Simulation summary

At the HSE06 level, smithite (AgAsS2) (C2/c) shows a calculated min. direct gap of 2.39 eV and a calculated band gap with SOC of 2.28 eV. In experiments on it, the band gap is 1.95 eV (powder, diffuse reflectance absorption edge).